First-principles data

Q: What does HSE06 give for Ir2RhAl3 [Cmmm] (-1% biaxial strain in the (001) plane)?
A: The calculated band gap is 0.0 eV.

Q: What does HSE06 give for Cd5S3Se2 [I-4m2] (+2% uniaxial strain along [001])?
A: The volume is 27 Å³ per atom.

Q: What does PBEsol give for Sc$_6$InYN$_8$ [R3m]?
A: The formation energy is -1.7 eV per atom.

Q: What does HSE06 give for La$_3$Y$_3$Zn$_3$AlGa$_2$ [Imm2]?
A: The volume is 25 Å³ per atom.

Q: What does r2SCAN+SOC give for W$_3$NbRh$_2$ [Fmm2] (remark: doubtful: it includes the strain energy of another functional's geometry)?
A: The formation energy is 0.1 eV per atom.

Q: What does PBEsol give for BaIn$_2$P$_2$ [P6$_3$/mmc] (remark: without LO-TO splitting)?
A: The highest zone-center phonon is 263 cm⁻¹.

Task: estimate the LDA result for Ta$_3$Nb$_2$ [I4/mmm].
Answer: density of states within about 0.2 eV of the Fermi level 1.510 states/eV per atom

Task: estimate the PBEsol result for Ir$_2$CuZn [C2/m] (remark: without LO-TO splitting).
Answer: highest zone-center phonon 254 cm⁻¹

Q: What does SCAN+rVV10 give for SnSeS [P2/m]?
A: The energy of mixing from SnSe2 and SnS2 in the R-3m structure is 6.300 meV/atom.

Q: What does PET-OMat-S (machine-learned potential) give for Nb$_3$VP$_4$ [P3m1] (keeping the Hf$_3$VP$_4$ lattice) (remark: without LO-TO splitting)?
A: The highest zone-center phonon is 335 cm⁻¹.

Task: estimate the r2SCAN+D4 result for Cs$_3$SbS$_3$ [R3m].
Answer: electron effective mass 0.76 electron masses

Task: estimate the SCAN+rVV10 result for Si$_5$Ge$_3$Sn$_2$ [R3m].
Answer: formation energy 0.1 eV per atom

Task: estimate the HSE06 result for B20 RuGe [P2$_1$3].
Answer: lowest optical phonon at the zone centre (negative if imaginary) 131.9 cm⁻¹

Q: What does mBJ give for SrRuTeO$_6$ [P312] (-2.4% uniaxial deformation along [0001])?
A: The largest spin moment on one atom is 1.550 μB.

Q: What does SCAN give for AlAsO4 [P21] (remark: doubtful: it includes the strain energy of another functional's geometry)?
A: The formation energy is -2.2 eV per atom.
In experiments on AlAsO4 (P3121), the formation enthalpy is -1431.1 kJ/mol, or -2.4721 eV/atom (298.15 K).

Task: estimate the PBEsol result for Pt$_2$Ag$_2$Zn [I4/mmm].
Answer: elastic constant C33 202.4 GPa, elastic constant C44 74.37 GPa, Poisson's ratio (Hill average) 0.356, longitudinal speed of sound in a polycrystal 4.114 km/s, transverse speed of sound in a polycrystal 1.947 km/s and elastic Debye temperature 263.5 K

Task: estimate the SevenNet-l3i5 (machine-learned potential) result for WGe [P2$_1$3] (-4.5% uniaxial deformation along [111]) (remark: without LO-TO splitting).
Answer: highest zone-center phonon 251 cm⁻¹

Task: estimate the HSE06 result for ScAuGe [P6$_3$mc] (+1% uniaxial deformation along [11$\bar{2}$0]).
Answer: density of states within about 0.2 eV of the Fermi level 0.206 states/eV per atom, energy relative to the unstrained cell 0.785 meV/atom and uniaxial stress, positive in tension 1.382 GPa

Q: What does MACE-MPA-0+D3(BJ) (machine-learned potential) give for RbIrS$_2$ [R$\bar{3}$m]?
A: The elastic constant C44 is 31.34 GPa, the Poisson's ratio (Hill average) is 0.282, the longitudinal speed of sound in a polycrystal is 4.202 km/s, the transverse speed of sound in a polycrystal is 2.316 km/s and the elastic Debye temperature is 279.0 K.

Q: What does r²SCAN give for Ca$_4$AsSbO [I4mm]?
A: The lattice constant a is 4.593 Å, the lattice constant c is 16.13 Å, the density is 3.641 g/cm³ and the mean distance to the nearest neighbour is 2.621 Å.

Q: What does PBEsol give for V$_6$Mo [R$\bar{3}$] ((0001) in-plane biaxial strain of -1.5%) (remark: without LO-TO splitting)?
A: The highest zone-center phonon is 265 cm⁻¹.

Q: What does r²SCAN give for NaLuO$_2$ [P6$_3$/mmc] (at a pressure of 2 GPa)?
A: The lowest optical phonon at the zone centre (negative if imaginary) is 36.74 cm⁻¹, the mean electronic relative permittivity is 3.431, the long-wavelength refractive index (mean over directions) is 1.852 and the birefringence (extraordinary less ordinary index) is -0.231.

Q: What does HSE06 give for PbFe2I6 [C2/m] (on the lattice of PbMn2I6)?
A: The largest spin moment on one atom is 3.686 μB.

Q: What does r²SCAN give for full-Heusler MnCo$_2$Sn?
A: The formation energy is -0.2 eV per atom.
Measurements on MnCo2Sn (Fm-3m) find a formation enthalpy of -0.162 eV per atom (give or take 0.029, at 298 K, by direct synthesis calorimetry).

Q: What does PET-MAD-S 1.6 (machine-learned potential) give for TiPtSi [F$\bar{4}$3m] ((001) in-plane biaxial strain of +0.5%)?
A: The mean lattice thermal conductivity at 300 K is 36.19 W/(m K), the lattice thermal conductivity across the c axis at 300 K is 36.27 W/(m K), the lattice thermal conductivity along the c axis at 300 K is 36.02 W/(m K) and the mean lattice thermal conductivity at 300 K with a single isotope of each element is 37.51 W/(m K).

Task: estimate the r2SCAN+rVV10 result for Ni$_3$Se$_5$O [R3].
Answer: bulk modulus 56 GPa

Task: estimate the r²SCAN result for HfPdCu4 [F-43m].
Answer: density of states within about 0.2 eV of the Fermi level 0.450 states/eV per atom

Task: estimate the PET-OMat-S (machine-learned potential) result for Sc$_4$InAl [P$\bar{6}$m2] (remark: without LO-TO splitting).
Answer: highest zone-center phonon 271 cm⁻¹

Q: What does LDA give for K$_2$SeS [P6$_3$mc] ((0001) in-plane biaxial strain of +4.5%)?
A: The energy relative to the unstrained cell is 18.48 meV/atom and the mean in-plane stress, positive in tension is 2.170 GPa.

Q: What does HSE06 give for SrCu$_2$ [P6/mmm]?
A: The volume is 23 Å³ per atom.

Q: What does rev-vdW-DF2 give for Ti$_2$V$_3$CN$_4$ [P$\bar{6}$m2] (keeping the Ti$_2$Nb$_3$CN$_4$ lattice)?
A: The magnetic moment is 0.1 μB per atom.

Q: What does PBEsol give for CsRbSnBrCl$_3$I$_2$ [C2]?
A: The volume is 35 Å³ per atom.